Computed values

With HSE06+D3, we obtain for BiAs5Sb2Se4Te8 (space group #6) a computed band gap of 0.49 eV.
With vdW-DF3-opt1, we obtain for the La2Cu3Al(10-10) surface (space group #194) (9.6 Å thick film) a computed band gap of 0.00 eV.
With DFT-HSE06, we obtain for the In2AlNP2(010) surface (space group #44) (9.8 Å thick film) a computed band gap of 0.80 eV.
With r2SCAN+rVV10, we obtain for the NbRh8(001) surface (space group #139) (7.6 Å thick film) a computed band gap of 0.00 eV.
Calculations on the (010) surface of CsRbTlSb (space group Imm2) (12.4 Å film) with DFT-HSE06 yield a computed band gap of 0.55 eV.
Calculations on the Hf2Sb(001) surface (space group #139) (9.4 Å thick film) with r2SCAN+rVV10 yield a computed band gap of 0.00 eV.
With DFT-PBEsol, we obtain for the Nb2FePd(110) surface (space group #123) (4.0 Å thick film) a computed band gap of 0.00 eV.
With vdW-DF-C09, we obtain for Ba6NO3F2 (space group C2/m) a computed band gap of 0.00 eV.
Calculations on the (010) surface of La2Ni2Ga (space group C2/c) (8.2 Å film) with DFT-HSE06 yield a computed band gap of 0.00 eV.
Calculations on MgHg2Zn2Te5 (space group Imm2) with HISS yield a computed band gap of 1.42 eV.
Calculations on a (100)-oriented slab of Mg2Zn2Al (≈13-Å-thick layer, indices in the ordered crystal's lattice basis) with PBEsol+D3(BJ) yield a computed band gap of 0.00 eV.
With RS-DDH, we obtain for CsAgO (space group #139) a computed band gap of 3.63 eV.
With DFT-HSE06, we obtain for the HfZrVN3(010) surface (space group #44) (6.7 Å thick film) a computed band gap of 0.00 eV.
Calculations on the HfPt8(100) surface (space group #139) (4.2 Å thick film) with DFT-PBEsol yield a computed band gap of 0.00 eV.
Calculations on the MnSb2(111) surface (space group #205) (7.5 Å thick film) with DFT-r2SCAN yield a computed band gap of 0.00 eV.
Measurements on TeO3 (R-3c) find a band gap of 3.1 eV (reanalysis of a published diffuse reflectance spectrum). With DD-PBE0, we obtain for beta-TeO3 a computed band gap of 3.20 eV.